{"compound": "Au7AgIn6Sn2", "space_group": "Pmm2", "method": "HISS", "N(E) within ~0.4 eV of E_F [states/eV per atom]": 0.279}
{"compound": "Sr2Zn2Sb2O", "space_group": "P63/mmc", "method": "HISS", "calculated widest band gap in the vicinity of the Fermi level [eV]": 1.365, "calculated gap between the highest occupied and lowest unoccupied levels [eV]": 1.365}
{"compound": "Sc3CuAl2", "space_group": "P4/mmm", "system": "(101) surface, 15.3 Å film", "method": "r²SCAN", "γ_surf [J m-2]": 1.65}
{"compound": "rhombohedral CsBr3", "space_group": "R-3m", "system": "Se substituting for Br (Se_Br) (2-fold site), 1 in 24", "method": "r²SCAN", "total spin magnetic moment of the cell [μB]": 1, "maximum site-projected spin moment [μB]": 0.507}
{"compound": "hexagonal Ba2TlPCl2", "space_group": "P-6m2", "system": "(11-20) face, 8.9 Å film", "method": "WC", "remark": "doubtful: it includes the strain energy of another functional's geometry", "γ_surf [J m-2]": 0.36}
{"compound": "perovskite SrFeO3", "system": "La substituting for Sr (La_Sr), 1 in 7", "method": "r²SCAN", "N(E) within ~0.4 eV of E_F [states/eV per atom]": 0.183, "electron spin polarization in an energy window around E_F [%]": 1.91, "total spin magnetic moment of the cell [μB]": 27.81, "maximum site-projected spin moment [μB]": 3.352}
{"compound": "monoclinic Pt7Cu5", "space_group": "C2", "system": "Ga substituting for Pt (Ga_Pt) (site 3 of 5), 1 in 21", "method": "PBEsol", "substitution energy [eV]": -1.24}
{"compound": "rhombohedral TiNbC", "space_group": "R3m", "system": "Si substituting for C (Si_C) (site 2 of 2), 1 in 8", "method": "HSE06", "N(E) within ~0.4 eV of E_F [states/eV per atom]": 0.473}
{"compound": "orthorhombic BaCu3O4", "space_group": "Cmmm", "system": "Co substituting for Cu (Co_Cu) (site 2 of 2), 1 in 12", "method": "r²SCAN", "calculated gap between the highest occupied and lowest unoccupied levels [eV]": 0.148}
{"compound": "monoclinic Ta11TiAl3C9", "space_group": "Cm", "system": "close pair", "method": "PBEsol", "N(E) within ~0.4 eV of E_F [states/eV per atom]": 0.274}
{"compound": "orthorhombic LiO", "space_group": "Pnma", "method": "HSE06", "calculated minimum direct energy gap [eV]": 5.591, "measured": "LiO (P63/mmc): optical gap 3.0 eV (powder, 295 K, UV/Vis diffuse reflectance)"}
{"compound": "monoclinic SiS2", "space_group": "P2_1/c", "system": "Sb substituting for Si (Sb_Si), 1 in 12", "method": "r2SCAN0", "calculated gap between the highest occupied and lowest unoccupied levels [eV]": 2.122, "total spin magnetic moment of the cell [μB]": 1, "maximum site-projected spin moment [μB]": 0.221}
{"compound": "GaSF", "space_group": "Pnnm", "system": "sheet, 3 layers", "method": "HSE06+D3", "calculated minimum direct energy gap [eV]": 4.875}
{"compound": "orthorhombic ZrIr6Al5", "space_group": "Cmmm", "system": "(010) face, 12.5 Å film", "method": "SCAN+rVV10", "N(E) within ~0.2 eV of E_F [states/eV per atom]": 0.541}
{"compound": "Ca2Cu3", "space_group": "P-3m1", "system": "(11-20) surface, 8.2 Å film", "method": "r²SCAN", "average nearest-neighbor distance [Å]": 2.561, "slab thickness between the outermost nuclei [Å]": 6.117, "smallest interatomic separation [Å]": 2.386}
{"compound": "monoclinic Sc2Ir3Rh3B4", "space_group": "P2/m", "system": "Au substituting for Rh (Au_Rh) (site 1 of 3), 1 in 6", "method": "PBEsol", "a [Å]": 5.299, "b-axis lattice constant [Å]": 3.107, "cell length c [Å]": 9.281, "average distance from the dopant site to its 4 nearest neighbors [Å]": 2.270, "relative change in mean atomic volume [%]": 1.484}